Calculated properties

| Compound | Space group | System | Method | Remark | Bulk modulus B [GPa] | observed |
|---|---|---|---|---|---|---|
| TiCu | R-3m | - | EAM (force field) | doubtful: it relaxed to a cell whose proportions differ from the given one's by over 8% | 90 | - |
| titanium nitride | Fm3̄m | on the lattice of ScN | GGA-PBEsol | - | 126 | unstrained TiN (rock-salt, Fm-3m): bulk modulus 318 GPa |
| Ni₂MgGe | Fm3̄m | - | GGA-PBE | - | 120 | - |
| GeSi7 | Pmm2 | - | r²SCAN | - | 94 | - |
| 3C-barium ruthenate | - | - | SevenNet-0 (machine-learned potential) | - | 139 | - |
| cubic SrTiO3 | Pm-3m | - | PET-MAD-S 1.6+D3(BJ) (machine-learned potential) | - | 179 | bulk modulus 174.1 GPa (perovskite, cubic, 298 K, adiabatic, from single-crystal elastic constants, ultrasonic pulse) |
| Sr₂ZrNbO₆ | P4/mmm | - | SevenNet-0 (machine-learned potential) | - | 157 | - |
| Al₃AsSb₂ | P3m1 | - | MACE-MPA-0 (machine-learned potential) | - | 57 | - |
| GaInAsN | Pmm2 | - | PET-OMat-S (machine-learned potential) | - | 80 | - |
| tungsten mononitride | P6₃/mmc | - | PET-OMat-S (machine-learned potential) | - | 382 | WN (P-6m2): bulk modulus 383 GPa |
| FeGa₄ | Im3̄m | - | PET-OMat-S (machine-learned potential) | - | 88 | - |
| CsCl-type LaMg | - | - | GGA-PBE | - | 35 | - |
| Pd | Fm-3m | - | revTPSS | - | 207 | bulk modulus 190 GPa (298 K) |
| InGaO₃ | P6₃/mmc | - | r²SCAN | - | 198 | - |
| Sr₂Hg₄TlIn | R3̄m | - | MACE-MPA-0 (machine-learned potential) | - | 29 | - |
| Hg₂B | P4₂/mnm | - | PET-MAD-S 1.6 (machine-learned potential) | - | 78 | - |
| TiPdTe2S2 | P2/m | - | PET-OMat-S (machine-learned potential) | - | 33 | - |
| Hf₂Ti₂NbN₅ | Cm | - | MACE-MPA-0 (machine-learned potential) | - | 261 | - |
| Ti2TaMoAl12 | P4/mmm | - | EAM (force field) | doubtful: it relaxed to a cell whose proportions differ from the given one's by over 8% | 65 | - |
| Fe₂Co₃Pd₃ | Fmmm | - | EAM (force field) | - | 177 | - |
| rubidium graphite | P6/mmm | - | PBE+D3 | - | 93 | - |
| ZnSnPSb | Pmm2 | - | MACE-MPA-0 (machine-learned potential) | - | 55 | - |
| Sn₆SSe₃Te₂ | Cm | on the lattice of Ge6SSe3Te2 | MACE-MPA-0 (machine-learned potential) | - | 84 | - |
| Y3Sc2AlN6 | P2/m | - | PET-OMat-S (machine-learned potential) | - | 161 | - |
| ZrNb₇ | P2/m | - | GFN1-xTB (tight binding) | doubtful: it relaxed to a cell whose proportions differ from the given one's by over 8% | 73 | - |
| Au2In6Pb | P-3m1 | - | SevenNet-0 (machine-learned potential) | - | 40 | - |
| hexagonal diamond (carbon) | - | - | PET-MAD-S 1.6 (machine-learned potential) | - | 401 | C (diamond, Fd-3m): bulk modulus 435 GPa |
| wurtzite copper hydride | - | - | GGA-PBEsol | - | 127 | bulk modulus 72 GPa (wurtzite, powder, equation of state from earlier experiment) |
| Ta | Im-3m | - | PET-OMAD-S (machine-learned potential) | - | 177 | bulk modulus 196.3 GPa (bcc, polycrystal, 298 K) |
| body-centered cubic sodium | - | - | GGA-PBEsol | - | 8 | bulk modulus 6.8 GPa (bcc, 298 K) |
| Al₃PAs₂ | I4̄m2 | - | PET-OMAD-S (machine-learned potential) | - | 72 | - |
| tin dioxide | P3₂21 | - | GGA-PBE | - | 17 | SnO2 (cassiterite (rutile structure), P42/mnm): bulk modulus 212.3 GPa (298 K, adiabatic) |